First-principles data

PbZnTe2, freestanding sheet, under an in-plane biaxial strain of -0.5% by PBE -> lowest ω_opt(Γ) (< 0 if imaginary) 18.77 cm⁻¹
KScSn2O6 [P4/mmm] by HSE06 -> theoretical minimum direct band gap 3.473 eV
Na6ZnSn2 [C2/m], (010) biaxial strain, ε_∥ = +3.6%, ε_⊥ = 0 by optB88-vdW -> D(E) averaged from about 0.2 eV below to about 0.2 eV above E_F 0.116 states/eV per atom
ZrS2, sheet by LDA -> mean NN distance 2.535 Å, thickness between the outermost atoms 2.888 Å, unit-cell edge length a 3.609 Å, mean distance d_avg of the 3 nearest atoms from the S site 2.535 Å
InHgAsS3 [Cc], +1.5% (001) biaxial strain by PBE -> atomic volume 26.7 Å³/atom
Au5Pd3Sn8 [P-3m1], (0001) biaxial strain, ε_∥ = +1.5%, ε_⊥ = 0 by PBEsol -> D(E) averaged from about 0.4 eV below to about 0.4 eV above E_F 0.402 states/eV per atom, elastic strain energy 6.262 meV/atom, average in-plane stress (σ_xx + σ_yy)/2 (tensile > 0) 3.034 GPa
TiMoS2Se2 [P3m1], +4.5% biaxial strain in the (0001) plane by rVV10 -> out-of-plane strain normal to (0001) -2.341 %
SrMg2N2 [P-3m1], -3.6% (0001) biaxial strain by PBE -> theoretical band gap 1.72 eV
KCrS2 [R-3m], -2.4% biaxial strain in the (0001) plane by r2SCAN -> atomic volume 19.7 Å³/atom; vs lab value: unstrained KCrS2 (R-3m): volume = 19.99 Å³/atom (diffraction)
B2 NiAl [Pm-3m] by r2SCAN -> atomic volume 11.7 Å³/atom; vs lab value: volume = 11.96 Å³/atom (diffraction)
W4MoN5 [P-6m2], -1% uniaxial strain along [0001] by PBEsol -> D(E) averaged from about 0.2 eV below to about 0.2 eV above E_F 0.523 states/eV per atom, elastic strain energy 1.622 meV/atom, stress along the uniaxial loading direction (positive for tension) -5.425 GPa
Ba2FeHg2F10 [C2/m] by PBE+U -> formation enthalpy -2.83 eV/atom
trigonal Te [P3121] by PBE+D3 (remark: without LO-TO splitting) -> highest Γ-point phonon frequency 130 cm⁻¹; vs lab value: highest zone-centre phonon = 142 cm⁻¹ (Raman)
infinite-layer CaFeO2 [P4/mmm] by PBEsol -> B_0 128 GPa
Rh3Cu3In2 [R-3m], with the lattice vectors of Rh3Cu3Al2 by PBE -> D(E) averaged from about 0.2 eV below to about 0.2 eV above E_F 0.635 states/eV per atom
La2GaAlSe6 [C2/m] by MACE-MPA-0 (machine-learned potential) (remark: doubtful: it relaxed to a cell whose proportions differ from the given one's by over 8%) -> formation enthalpy -1.21 eV/atom
GaAl3N4 [P3m1] by revPBE+D3(BJ) -> hole eff. mass (directional harmonic avg.) 0.729 m0
Li4CoZnIn2 [R3m], -1.6% (10-10) biaxial strain by PBEsol -> c 21.40 Å, density 5.332 g/cm^3, mean NN distance 2.606 Å, shortest In–neighbor distance in the first coordination shell 2.570 Å, maximum distance from In to its first-shell neighbors 3.234 Å, out-of-plane strain normal to (10-10) 0.987 %
Zn2SeTe [P3m1] by PBE -> hole eff. mass (directional harmonic avg.) 0.228 m0
rock-salt InN [Fm-3m], with the lattice vectors of HfN by PET-OMat-S (machine-learned potential) -> longitudinal acoustic velocity (polycrystalline average) 6.681 km/s, polycrystalline transverse sound velocity 3.576 km/s, elastic Debye temperature θ_D 524.5 K; vs lab value: unstrained InN (P63mc): Debye temperature = 660 K (298 K)
Cs4CdPb3Br12 [Im-3m] by r2SCAN -> atomic volume 39.9 Å³/atom
Pb3S2Te [P-3m1] by HSE03 -> theoretical band gap 0.89 eV
SrCdAsF [P4/nmm] by HSE06@PBE -> theoretical minimum direct band gap 1.726 eV
C54 TiSi2, +3% uniaxial deformation along [001] by PET-OMAD-S (machine-learned potential) -> atomic volume 14.0 Å³/atom; vs lab value: unstrained TiSi2 (Fddd): volume = 14.14 Å³/atom (diffraction)
TaNbMo2S8 [Pm], -3.6% strain along the [010] axis, no transverse cell relaxation by r²SCAN+D3(BJ) -> D(E) averaged from about 0.4 eV below to about 0.4 eV above E_F 0.465 states/eV per atom, elastic strain energy 18.09 meV/atom, stress along the uniaxial loading direction (positive for tension) -8.951 GPa
In4AlP5 [R3m] by r2SCAN -> theoretical minimum direct band gap 1.390 eV; vs lab value: Al0.2In0.8P (P63mc): band gap = 1.8 eV (nanostructure, 300 K, broad cathodoluminescence peak assigned to the shell)
Y3Sc2InN6 [P2/m], -1.5% uniaxial strain along [100] by PW91 -> theoretical minimum direct band gap 0.506 eV
Hf3TiCN3 [P4mm], -1% (110) biaxial strain by MACE-MPA-0 (machine-learned potential) -> elastic strain energy 4.373 meV/atom, average in-plane stress (σ_xx + σ_yy)/2 (tensile > 0) -6.312 GPa
AgCu4 [C2/m] by EAM (force field) -> atomic volume 13.0 Å³/atom
ScPb2NbO6 [P4/mmm] by revPBE (remark: doubtful: it includes the strain energy of another functional's geometry) -> formation enthalpy -2.27 eV/atom
Ta3SbO10 [Pmm2], +2.4% uniaxial strain along [001] by PBEsol -> atomic volume 14.0 Å³/atom
GeO2 [I-4m2] by r²SCAN+D3(BJ) -> theoretical minimum direct band gap 4.247 eV; vs lab value: GeO2 (rutile, P42/mnm): band gap = 4.68 eV